Nb4Ir5Zn (P4/mmm, No. 123), (101) facet, 8.5 Å thick | vdW-DF3-opt1 | mean density of states in a window of roughly ±0.2 eV centred on EF: 0.957 states/eV per atom
NiCu4Al2 (R3m, No. 160), (11-20) facet, 6.6 Å thick | r²SCAN | mean density of states in a window of roughly ±0.2 eV centred on EF: 0.434 states/eV per atom
SrNi2Ga2 (Fddd, No. 70), (010) facet, 7.8 Å thick | r²SCAN | mean density of states in a window of roughly ±0.2 eV centred on EF: 0.574 states/eV per atom
IrCoPtAl (P4mm, No. 99), (110) facet, 7.8 Å thick | HISS | mean density of states in a window of roughly ±0.2 eV centred on EF: 0.304 states/eV per atom | spin polarization ratio near the Fermi energy: -24.59 % | highest spin magnetic moment among all atomic sites: 2.461 μ_B
YbIn3, thin (111)-oriented layer, film thickness ~8 Å | LDA+SOC (remark: doubtful) | mean density of states in a window of roughly ±0.2 eV centred on EF: 1.859 states/eV per atom
Mn3Sn (P63/mmc, No. 194) | GGA-PBEsol | mean density of states in a window of roughly ±0.2 eV centred on EF: 1.067 states/eV per atom | spin polarization ratio near the Fermi energy: 27.39 % | highest spin magnetic moment among all atomic sites: 1.604 μ_B [measured: ordered moment 3 μB (for Mn, by neutron diffraction)]
MoRh4 (I4/m, No. 87), (110) facet, 8.5 Å thick | optB86b-vdW | mean density of states in a window of roughly ±0.2 eV centred on EF: 1.287 states/eV per atom
ZrNiAl (P-62m, No. 189), (10-10) facet, 11.8 Å thick | GGA-PBEsol | mean density of states in a window of roughly ±0.2 eV centred on EF: 0.696 states/eV per atom
Pd2AgSn (Fm-3m, No. 225), (110) facet, 6.8 Å thick | HSE | mean density of states in a window of roughly ±0.2 eV centred on EF: 0.390 states/eV per atom
TaNb2CrN2 (P4/nmm, No. 129), (100) facet, 9.2 Å thick | HSE | mean density of states in a window of roughly ±0.2 eV centred on EF: 0.438 states/eV per atom
YRhSb (F-43m, No. 216), (110) facet, 4.6 Å thick | AM05 | mean density of states in a window of roughly ±0.2 eV centred on EF: 0.820 states/eV per atom
ScCoC2 (P4/nmm, No. 129), (100) facet, 11.6 Å thick | r²SCAN | mean density of states in a window of roughly ±0.2 eV centred on EF: 0.237 states/eV per atom
Ta2Ge (I4/mcm, No. 140), (101) facet, 10.0 Å thick | r2SCAN+D3(BJ) | mean density of states in a window of roughly ±0.2 eV centred on EF: 0.687 states/eV per atom
Ni3Sn-type La3Al (P63/mmc) | WC | mean density of states in a window of roughly ±0.2 eV centred on EF: 1.164 states/eV per atom
ZrTaW2C4 (P21/m), (100) surface, 11.9 Å film | HSE | mean density of states in a window of roughly ±0.2 eV centred on EF: 0.319 states/eV per atom
Ta3Mo (I4/mmm, No. 139) | MVS | mean density of states in a window of roughly ±0.2 eV centred on EF: 0.957 states/eV per atom
Ti3ZnAl2 (P4/mmm, No. 123) | DFT-LDA | mean density of states in a window of roughly ±0.2 eV centred on EF: 0.937 states/eV per atom
Sc2Au2Zn3, (100) film, about 9 Å thick (on the ordered crystal's own axes), with Ag for the outermost Au | HISS | mean density of states in a window of roughly ±0.2 eV centred on EF: 0.457 states/eV per atom
WMo, (100) film, about 8 Å thick, with Ta for the outermost Mo | HSE | mean density of states in a window of roughly ±0.2 eV centred on EF: 0.624 states/eV per atom
TiV4Cr (C2/m, No. 12) | SCAN+rVV10 | mean density of states in a window of roughly ±0.2 eV centred on EF: 1.499 states/eV per atom
V2Mo (I4/mmm, No. 139), (110) facet, 12.8 Å thick | DFT-LDA | mean density of states in a window of roughly ±0.2 eV centred on EF: 1.183 states/eV per atom
CaSc2Pd2 (P4/mbm, No. 127) | r2SCAN+SOC (remark: doubtful) | mean density of states in a window of roughly ±0.2 eV centred on EF: 0.708 states/eV per atom
YB2C2 (I4/mcm), (101) surface, 12.7 Å film | r2SCAN+D3(BJ) | mean density of states in a window of roughly ±0.2 eV centred on EF: 0.146 states/eV per atom
AgCu2Al (P4mm, No. 99), (110) facet, 6.5 Å thick | GGA-PBEsol (remark: doubtful: the k-mesh, or the interpolation on it, may be too coarse) | mean density of states in a window of roughly ±0.2 eV centred on EF: 0.293 states/eV per atom
FePt8, thin (100)-oriented layer, approx. thickness: 8 Å, orientation: {110} (parent cubic basis), substitution: Cu for outermost Pt | GGA-PBEsol | mean density of states in a window of roughly ±0.2 eV centred on EF: 0.706 states/eV per atom | spin polarization ratio near the Fermi energy: -18.61 % | highest spin magnetic moment among all atomic sites: 3.201 μ_B
Ir8Al (I4/mmm, No. 139) | TM | mean density of states in a window of roughly ±0.2 eV centred on EF: 1.063 states/eV per atom
In3Se4 (C2/m, No. 12), (110) facet, 11.4 Å thick | HSE03 | mean density of states in a window of roughly ±0.2 eV centred on EF: 0.219 states/eV per atom
NiSi2 (nickel disilicide) (Fm-3m, No. 225), (311) facet, 4.9 Å thick | r²SCAN | mean density of states in a window of roughly ±0.2 eV centred on EF: 0.403 states/eV per atom
TiTaWAl (F-43m, No. 216) | rMS-RPBEl (remark: doubtful) | mean density of states in a window of roughly ±0.2 eV centred on EF: 0.321 states/eV per atom
Co2AlSi, thin (110)-oriented layer, ~8 Å thick, indexed on the ordered crystal's axes | GGA-PBEsol (remark: doubtful: a missing or small moment may come from starting with too little spin, or none) | mean density of states in a window of roughly ±0.2 eV centred on EF: 0.875 states/eV per atom
RhCoCuAl3 (Amm2, No. 38), (010) facet, 6.2 Å thick | GGA-PBEsol | mean density of states in a window of roughly ±0.2 eV centred on EF: 0.417 states/eV per atom
Cs2NaTiCl6 (Fm-3m, No. 225), (110) facet, 14.6 Å thick | DFT-LDA | mean density of states in a window of roughly ±0.2 eV centred on EF: 0.741 states/eV per atom | spin polarization ratio near the Fermi energy: 100 % | highest spin magnetic moment among all atomic sites: 0.965 μ_B